crystal, space group, case, theory, remark, result, experiment
BaAgP, "P63/mmc, No. 194", -, r2SCAN, -, G_Hill 35.88 GPa; isotropic Young's modulus in the Voigt–Reuss–Hill (VRH) scheme 88.78 GPa; elastic stiffness constant C11 120.9 GPa; elastic stiffness constant C12 36.65 GPa; elastic stiffness constant C13 29.98 GPa, -
AuGaS2, "I-42m, No. 121", -, TASK, -, electron band mass 0.88 m₀, -
GaTaO4, "F-43m, No. 216", -, MACE-MPA-0 (machine-learned potential), -, bulk modulus 80 GPa, -
Sb2SiO5, "Cmc21, No. 36", -, PBEsol, -, cell volume per atom 13.4 Å3/atom, -
W2MnRu, "Fm-3m, No. 225", -, PBEsol, -, lowest zone-centre optic mode frequency (negative when imaginary) 91.29 1/cm, -
ZrSbSe, "Immm, No. 71", -, MACE-MPA-0 (machine-learned potential), -, lowest zone-centre optic mode frequency (negative when imaginary) 70.37 1/cm, -
YMn2Sn2, "Fmmm, No. 69", -, AM05, -, density of states N(E) averaged over approximately EF ± 0.4 eV 0.873 states/eV per atom; spin polarisation in the vicinity of the Fermi level -38.28 %; largest on-site spin moment 3.467 μ_B, -
scheelite GdVO4, -, -, SevenNet-0 (machine-learned potential), without LO-TO splitting, highest phonon wavenumber at q = 0 (without LO–TO splitting) 776 1/cm, highest zone-centre phonon 830 cm⁻¹ (Raman)
Zr3GaN, "Cmcm, No. 63", -, PBEsol, -, enthalpy of formation -1.17 eV/atom, -
Sr2CaIn3Bi6, "C2/m, No. 12", strained +4.5% in shear between [001] and [010], PBEsol, -, density of states N(E) averaged over approximately EF ± 0.4 eV 0.462 states/eV per atom; strain-induced change in total energy 3.029 meV atom⁻¹; shear stress 0.666 GPa, -
SrS2, "C2/c, No. 15", -, PET-MAD-S 1.6 (machine-learned potential), -, cell volume per atom 25.8 Å3/atom, -
GaAl2As3, "I-4m2, No. 119", -, LDA, -, cell volume per atom 22.4 Å3/atom, -
Zn3InGaSe6, "R3m, No. 160", -, MACE-MPA-0 (machine-learned potential), -, lowest zone-centre optic mode frequency (negative when imaginary) 12.00 1/cm, -
Zn3S2Se, "I-4m2, No. 119", -1% isotropic strain within the (100) plane, r2SCAN0, -, calculated Eg (direct) 3.959 eV, -
In2Ga5P7, R3m, -, PET-OMAD-S (machine-learned potential), -, bulk modulus 73 GPa, -
Ca2TiPtO6, "I4/m, No. 87", -, r2SCAN, -, enthalpy of formation -2.57 eV/atom, -